First-principles data

Crystal & Space group & Case & Method & Remark & Result & lab value \\
\hline
In2AlGaAs3Sb & Amm2 & Amm2 order with 100% unlike pairs & PET-MAD-S 1.6 (machine-learned potential) & - & polycrystalline longitudinal sound velocity 4.291 km/s; S-wave velocity of the polycrystalline material 2.391 km/s; θ$_{D}$ from elastic constants 264.1 K & - \\
Sn$_{3}$S$_{2}$Te$_{3}$Se & - & isolated sheet & DFT-PBEsol & - & lattice parameter a 6.715 angstrom; cell length b 11.62 angstrom; mean distance to the closest neighbouring atom 2.705 angstrom; distance between the outermost atomic planes 3.598 angstrom & - \\
KLaTi$_{2}$O$_{6}$ & #123 & +1.2% [100]/[001] shear strain & MACE-MPA-0 (machine-learned potential) & - & energy difference ΔE with respect to the unstrained lattice 0.515 meV per atom; shearing stress (τ) 1.133 GPa & - \\
Bi$_{2}$Te$_{3}$ & - & isolated sheet & DFT-PBE & - & lattice parameter a 4.431 angstrom; mean distance to the closest neighbouring atom 3.123 angstrom; distance between the outermost atomic planes 7.567 angstrom & - \\
Pb3ZrTi2O9 & Pmm2 & +3% biaxial strain in the (010) plane, other dimensions held & DFT-r2SCAN & doubtful & directional harmonic mean hole mass ⟨1/m$_{h}$*⟩⁻¹ 0.601 m_0 & - \\
ErNiGe & Pnma & - & DFT-PBE & - & formation energy per atom -0.81 eV atom⁻¹ & - \\
LiAlPBr & R3m & - & PET-OMAD-S (machine-learned potential) & - & V/N 23.5 Å3/atom & - \\
IrCo$_{2}$ & #164 & -2.4% [0001] uniaxial strain & MACE-MPA-0 (machine-learned potential) & not the ground state & energy difference ΔE with respect to the unstrained lattice 9.093 meV per atom; uniaxial stress σ (positive in tension) -9.820 GPa & - \\
HfZr$_{3}$Se$_{8}$ & #166 & - & MACE-MPA-0 (machine-learned potential) & - & V/N 22.1 Å3/atom & - \\
Nb$_{6}$AlAs & #200 & - & DFT-PBE & doubtful: it includes the strain energy of another functional's geometry & formation energy per atom -0.28 eV atom⁻¹ & - \\
Hf3Co3Ge2Si & P-62m & - & DFT-PBEsol & - & density of states within about 0.2 eV of the Fermi energy 0.701 states/eV per atom; spin polarization ratio near the Fermi energy 0.83 % & - \\
AsSb$_{3}$STe$_{5}$ & #160 & - & LAK & doubtful: it includes the strain energy of another functional's geometry & formation energy per atom 0.05 eV atom⁻¹ & - \\
Li$_{4}$CaMgSi$_{2}$ & #160 & -1% (0001) biaxial strain & DFT-PBEsol & - & density of states within about 0.2 eV of the Fermi energy 0.192 states/eV per atom; energy difference ΔE with respect to the unstrained lattice 0.858 meV per atom; mean in-plane stress σ$_{∥}$ (positive = tensile) -0.658 GPa & - \\
hcp Ni & - & - & DFT (LDA) & without LO-TO splitting & highest phonon wavenumber at q = 0 (without LO–TO splitting) 319 1/cm & - \\
LiScTe2 & R3m & - & DFT-PBEsol & - & V/N 32.6 Å3/atom & - \\
cubic Li$_{3}$Bi & - & - & PBEsol+SOC & - & lowest ω$_{opt}$(Γ) (< 0 if imaginary) 163.7 1/cm & - \\
ZrNb2CN2 & Immm & - & DFT-PBE & - & crystallographic density D$_{x}$ 7.705 g/cm3; mean distance to the closest neighbouring atom 2.218 angstrom; lattice parameter a 3.188 angstrom; cell length b 4.514 angstrom; cell length c 9.497 angstrom; Zr-site bond length averaged over the 6 nearest neighbours 2.268 angstrom & - \\
TiNbB$_{4}$ & #191 & - & DFT (LDA) & - & density of states within about 0.2 eV of the Fermi energy 0.232 states/eV per atom & - \\
Mg$_{3}$ZnTe$_{4}$ & #215 & under biaxial strain of +2% in the (111) plane, other dimensions fixed & DFT-PBE & - & directional harmonic mean hole mass ⟨1/m$_{h}$*⟩⁻¹ 0.344 m_0; energy difference ΔE with respect to the unstrained lattice 6.694 meV per atom; mean in-plane stress σ$_{∥}$ (positive = tensile) 1.569 GPa & - \\
Ga$_{4}$AlPAs$_{4}$ & #8 & - & PET-OMat-S+D3(BJ) (machine-learned potential) & - & lowest ω$_{opt}$(Γ) (< 0 if imaginary) 62.60 1/cm & - \\
Ti$_{3}$NiSi$_{4}$ & #25 & under 4 GPa pressure & DFT-r2SCAN & - & density of states within about 0.2 eV of the Fermi energy 0.511 states/eV per atom & - \\
Ge$_{2}$Ga$_{2}$S$_{5}$ & #164 & - & DFT-PBE & - & density of states within about 0.2 eV of the Fermi energy 0.095 states/eV per atom & - \\
scrutinyite-type SnO$_{2}$ & - & under biaxial strain of +2% in the (010) plane, other dimensions fixed & DFT (LDA) & - & calculated smallest direct gap 0.625 eV & SnO2 (Pbcn): band gap = 3.74 eV (film, optical transmission) \\
HfNiSi$_{4}$ & #166 & - & DFT-PBEsol & - & density of states within about 0.2 eV of the Fermi energy 0.324 states/eV per atom & - \\
Si$_{2}$CN$_{4}$ & #41 & -2% (001) biaxial strain & DFT-PBE & - & d$_{max}$ from Si to its first coordination shell 1.731 angstrom; ε$_{zz}$ (z normal to the (001) plane) 0.415 % & - \\
CdS & P63/mmc & - & r2SCAN+rVV10 & - & lowest ω$_{opt}$(Γ) (< 0 if imaginary) 62.57 1/cm & - \\
SrIr2 & Fd-3m & - & WC & - & density of states within about 0.2 eV of the Fermi energy 1.088 states/eV per atom & - \\
Ga$_{4}$As$_{3}$Sb & #25 & - & DFT-PBEsol & - & formation energy per atom -0.24 eV atom⁻¹ & - \\
LaAl2Ge2 & P-3m1 & +1.5% biaxial strain in the (0001) plane, other dimensions held & DFT-PBE & - & lowest ω$_{opt}$(Γ) (< 0 if imaginary) 90.72 1/cm & - \\
K2SnBr3I3 & Fmm2 & - & DFT-PBE & - & V/N 40.5 Å3/atom & - \\
Li$_{2}$TaNbO$_{6}$ & #25 & - & DFT-PBEsol & - & formation energy per atom -2.63 eV atom⁻¹ & - \\
VPtNi & Pmmm & +3% biaxial strain in the (001) plane & MACE-MPA-0 (machine-learned potential) & - & V/N 13.7 Å3/atom & - \\